Calculated properties

According to PET-OMAD-S+D3(BJ) (machine-learned potential), lithium hydroxide (P4/nmm) has a volume per atom of 8.1 Å³/atom. In the lab, it shows a volume of 9.08 Å³/atom (diffraction).

At the r2SCAN level, SnZrSe4 (I-4) (+1% biaxial strain in the (001) plane) shows a volume per atom of 33.2 Å³/atom.

At the PBE+D3(BJ) level, Sn3S2Se4 (P3m1) (-0.75% uniaxial strain along [1-100]) shows a volume per atom of 24.5 Å³/atom.

At the PBEsol level, ZrVSe4 (Pc) (-1.2% biaxial strain in the (001) plane) shows a volume per atom of 20.9 Å³/atom.

At the GFN1-xTB (tight binding) level, Ti7C3N4 (I4mm) (+3% biaxial strain in the (001) plane) shows a volume per atom of 9.8 Å³/atom.

At the GFN1-xTB (tight binding) level, β-silicon nitride (P63/m) (at 20 GPa) shows a volume per atom of 10.4 Å³/atom. In the lab, Si3N4 (P63/m) at ambient pressure shows a volume of 10.42 Å³/atom (diffraction).

According to PBE+U, Li2V3SeO8 (R-3m) has a volume per atom of 11.1 Å³/atom.

At the PBEsol level, Y2ScAlO6 (P-6m2) shows a volume per atom of 12.5 Å³/atom.

According to PBE+D3(BJ), W3NbS7Se (P3m1) has a volume per atom of 18.0 Å³/atom.

According to PBE, WMoN2 (Pmm2) (+4.5% biaxial strain in the (010) plane) has a volume per atom of 10.9 Å³/atom.

At the PBE level, Fe3Sn (Fm-3m) shows a volume per atom of 13.7 Å³/atom. When Fe3Sn (P63/mmc) is measured, the volume is 13.98 Å³/atom (diffraction).

According to r2SCAN, La6AlPb (P4/mmm) has a volume per atom of 32.0 Å³/atom.

According to r2SCAN, AlGa2N3 (P3m1) has a volume per atom of 11.1 Å³/atom.

According to PBE, Li2CaSi (Fm-3m) has a volume per atom of 17.8 Å³/atom.

According to EAM (force field), CoAuAl3 (P3m1) (+2% uniaxial strain along [0001]) has a volume per atom of 17.0 Å³/atom.

At the LDA level, Ba2Cu3O4Cl2 (I4/mmm) shows a volume per atom of 18.1 Å³/atom. When it is measured, the volume is 19.10 Å³/atom (diffraction).

At the r2SCAN level, HfNbTi2O8 (Pmmm) (+2% biaxial strain in the (001) plane) shows a volume per atom of 11.6 Å³/atom.

According to r2SCAN, MoCu3 (P-6m2) has a volume per atom of 12.8 Å³/atom.

At the PBE+U level, FeMn2F10 (Pc) shows a volume per atom of 13.9 Å³/atom.

According to PET-OMAD-S (machine-learned potential), Mo3InTe3 (P63/m) (+1.5% biaxial strain in the (0001) plane) has a volume per atom of 25.4 Å³/atom.

According to MACE-MPA-0 (machine-learned potential), CrWVO6 (P-421m) (+1.2% biaxial strain in the (001) plane) has a volume per atom of 11.3 Å³/atom.

According to MACE-MPA-0 (machine-learned potential), Ag2GaAlS4 (I-4) has a volume per atom of 22.0 Å³/atom.

At the PBE level, Ba2ZnBi2 (Ibam) (+1.5% biaxial strain in the (010) plane) shows a volume per atom of 39.5 Å³/atom. In the lab, unstrained Ba2ZnBi2 (Ibam) shows a volume of 36.96 Å³/atom (200 K, diffraction).

At the PBE level, SnSiO4 (P21) (at 3 GPa) shows a volume per atom of 13.9 Å³/atom.

At the PW91 level, cubic perovskite cesium tin iodide (+0.8% uniaxial strain along [001]) shows a volume per atom of 50.2 Å³/atom. In experiments on unstrained CsSnI3 (Pnma), the volume is 43.59 Å³/atom (300 K, diffraction).

At the PBE+U level, Hg2NiNb2O8 (C2/c) shows a volume per atom of 13.0 Å³/atom.

According to PBE, NbTi3O8 (P2/m) has a volume per atom of 11.0 Å³/atom.

At the PBEsol level, ScInN2 (C2/m) (-0.5% biaxial strain in the (001) plane) shows a volume per atom of 11.8 Å³/atom.

At the PET-OMat-S (machine-learned potential) level, Li4Sr (P63/mmc) (+1.2% uniaxial strain along [0001]) shows a volume per atom of 27.5 Å³/atom.

According to optB88-vdW, AgInAsCl (I212121) has a volume per atom of 28.6 Å³/atom.

According to PET-MAD-S 1.6 (machine-learned potential), Sr2Cu3InO7 (Pmmm) has a volume per atom of 12.2 Å³/atom.

According to PBE+D3(BJ), Cd3Hg2S2Te3 (Cm) (+1.5% biaxial strain in the (001) plane) has a volume per atom of 31.4 Å³/atom.